Within HSE06@PBE, Ge4SSeTe2 (#6) is found to have a theoretical electronic band gap of 0.93 eV. The neutral oxygen vacancy (4-fold site) in monoclinic zirconium dioxide (#14) (supercell size: 24 atoms, chemical potential limit: Zr-rich) was studied in DFT-LDA (remark: doubtful: it includes the strain energy of another functional's geometry), where its energy of formation equals 0.98 eV. CsRbSnBr6 (F-43m) was studied in DFT (PBE), where its V/N equals 38.2 Å³/atom. A sheet of PtS2Se2Zr was studied in WC (remark: doubtful), where its electron affinity χ equals 5.21 eV. The (001) surface of rock-salt CaSe (Fm-3m) (8.8 Å film) was studied in HSE06@PBE, where its theoretical Eg (direct) equals 3.440 eV. As measured, bulk CaSe (NaCl structure, Fm-3m) has a smallest direct gap of 4.9 eV (2 K, at X). MoCrSi2 (P21) was studied in DFT-LDA, where its DOS within ~0.2 eV of EF equals 0.888 states/eV per atom. A sheet of MoReS4 (#6) (3 monolayers) was studied in r2SCAN+SOC, where its vacuum work function equals 4.61 eV. an Al3As2P(100) slab (#119) (6.0 Å thick layer) was studied in r2SCAN meta-GGA, where its ionization energy equals 5.64 eV. a β-tin(001) slab (4.0 Å thick layer) was studied in DFT-LDA (remark: doubtful), where its vacuum work function equals 4.76 eV. In the lab, Sn (β, tetragonal, I41/amd) shows a work function of 4.38 eV (photoelectric). an AuCd(11-20) slab (#187) (6.1 Å thick layer) was studied in PET-MAD-S 1.6 (machine-learned potential), where its surface formation energy equals 0.60 J/m². vacancy-ordered double perovskite Rb2WCl6 (Fm-3m) was studied in DFT (PBEsol), where its unit-cell edge length a equals 9.843 Å, its D_calc equals 3.952 g/cc, its mean NN distance equals 2.610 Å and its minimum distance between any two atoms equals 2.361 Å. In the lab, Rb2WCl6 (Fm-3m) shows a = 10.02 Å (synchrotron powder X-ray diffraction). Within DFT (PBE), a sheet of hafnium diselenide (HfSe2) (#194) (2 monolayers) is found to have a theoretical electronic band gap of 0.51 eV. When bulk HfSe2 (CdI2 type, P-3m1) is measured, the band gap is 1.13 eV (indirect, optical absorption). Within r2SCAN meta-GGA, a sheet of PPbTe3 is found to have a theoretical largest energy gap near the Fermi level of 1.350 eV and a theoretical occupied-unoccupied gap of 1.350 eV. A neutral monovacancy in α-germanium (32-atom supercell, referenced to the pure elements) was studied in DFT (PBEsol), where its energy of formation equals 2.49 eV. Experiment gives Ge (Fd-3m) a vacancy formation energy of 2 eV (quenching). Within DFT (PBE), a neutral V-on-Ge antisite in VGe3 (Pm-3n) (32-atom cell) (remark: doubtful) is found to have a mean outward relaxation of the nearest neighbours around the defect of -0.064 Å and a maximum host-atom displacement of 0.178 Å. The neutral boron vacancy in w-boron nitride (biaxially strained by +1.5% in the (0001) plane, cell of 36 atoms) was studied in HSE06 hybrid DFT (remark: doubtful: the moment doesn't fit the electron count, so bands are partly filled on this k-mesh), where its theoretical largest energy gap near the Fermi level equals 4.836 eV, its theoretical occupied-unoccupied gap equals 0.000 eV, its total spin magnetic moment of the cell equals 1.5 μB and its maximum spin magnetic moment on a single atom equals 0.518 μB. Experimentally, undoped BN (hexagonal, P63/mmc) has a band gap of 5.9 eV.